Computed values

| Crystal | Space group | System | measured | Theory | Remark | Result |
|---|---|---|---|---|---|---|
| Fe2PtPd2Ni3 | Pmm2 | - | - | r2SCAN meta-GGA | - | magnetic moment 1.3 μB/atom |
| trechmannite (AgAsS2) | - | -1% biaxial strain parallel to (0001) | - | DFT (PBEsol) | - | ε_zz (z normal to the (0001) plane) 2.036 % |
| ordered Si0.5Ge0.5 | Cm | - | - | DFT (PBEsol) | - | transverse wave speed c_T in a polycrystalline solid 3.781 km/s; Debye temperature (elastic) 448.4 K |
| CdZn2O3 | P3m1 | - | - | r2SCAN meta-GGA | doubtful: the gap is so narrow that the bands may be crossed or inverted | computed minimum direct energy gap 0.138 eV |
| Cd3InScO6 | R3m | - | - | DFT (PBE) | doubtful: it includes the strain energy of another functional's geometry | formation energy -1.7 eV/atom |
| CuO | P42/mmc | -1% uniaxial deformation along [110] | - | DFT (PBE) | - | computed bandgap energy 0.0 eV |
| Na3CaLaSe4 | P-43m | - | - | DFT (PBEsol) | - | computed bandgap energy 2.5 eV |
| WVN2 | Pmm2 | - | - | r2SCAN meta-GGA | - | volume per atom 9 Å3/atom |
| CuAu-ordered In0.5Ga0.5Sb | - | -2.4% uniaxial deformation along [100] | - | MACE-MPA-0 (machine-learned potential) | - | lowest ω_opt(Γ) (< 0 if imaginary) 46.68 cm^-1 |
| wurtzite HgSe | - | - | HgSe (sphalerite, F-43m): melting point = 1070 K | r2SCAN meta-GGA | - | melting temperature 880.9 K |
| γ-MoC | P-6m2 | - | - | RPBE | - | lowest ω_opt(Γ) (< 0 if imaginary) 516.3 cm^-1 |
| IrPtGeSi | P21/m | -4.5% uniaxial deformation along [010] | - | RPBE | - | N(E) within ~0.2 eV of E_F 0.214 states/eV per atom |
| PbSb2Te4 | - | 2D sheet | - | DFT (PBE) | - | mean in-plane stiffness (2D Young's modulus) 72.44 N/m |
| Ag3Cu4Al3 | P3m1 | +4.5% biaxial strain parallel to (0001) | - | PET-MAD-S 1.6 (machine-learned potential) | - | volume per atom 15 Å3/atom |
| ZnSnN2 | Pca21 | - | - | r2SCAN+rVV10 | doubtful: it includes the strain energy of another functional's geometry | configurational energy (Pna21 ordering taken as zero) 81.18 meV per atom |
| tetragonal BaTiO3 | P4mm | under 7.5 GPa | BaTiO3 (P4mm) at ambient pressure: electron mass = 6.5 m_e | MS2 | - | electron effective mass m* 0.62 m_e |
| MnCoNi2 | Pmmm | -3% uniaxial deformation along [001] | - | DFT (PBE) | - | N(E) within ~0.4 eV of E_F 1.264 states/eV per atom; highest spin magnetic moment among all atomic sites 3.024 μB; E_strained − E_unstrained 8.820 meV per atom; tension-positive uniaxial stress -8.647 GPa |
| NaMgF3 | Pm-3m | - | - | HSE06@PBE | - | computed bandgap energy 8.3 eV |
| ZrPtS4 | P2/m | +1% uniaxial deformation along [001] | - | PBE+D3(BJ) | - | computed bandgap energy 0.6 eV |
| In10GaSn | C2 | (001) biaxial strain, ε_∥ = +2.4%, ε_⊥ = 0 | - | DFT (PBE) | doubtful | E_strained − E_unstrained 7.270 meV per atom |
| VSnS4 | P2/m | +1.5% biaxial strain in the (100) plane | - | HSE06 hybrid DFT | not the ground state | computed bandgap energy 0.0 eV |
| ordered In0.75Ga0.25As | P-43m | +1.6% uniaxial deformation along [111] | - | DFT (PBE) | - | volume per atom 28 Å3/atom |
| PbSi5 | P3m1 | +1.2% uniaxial deformation along [0001] | - | DFT (PBEsol) | - | average lateral strain -0.297 % |
| CsCl-type RhAl | - | - | melting point = 2333 K (phase-diagram study by thermal analysis) | r2SCAN meta-GGA | - | N(E) within ~0.2 eV of E_F 0.242 states/eV per atom; average Fermi velocity 6.126 10⁵ m/s; melting temperature 2692 K |